{"compound": "Ni6Si2B", "space_group": "P-62m", "method": "r2SCAN meta-GGA", "volume [Å³ per atom]": 10, "experimental value": "volume 10.38 Å³/atom (diffraction)"}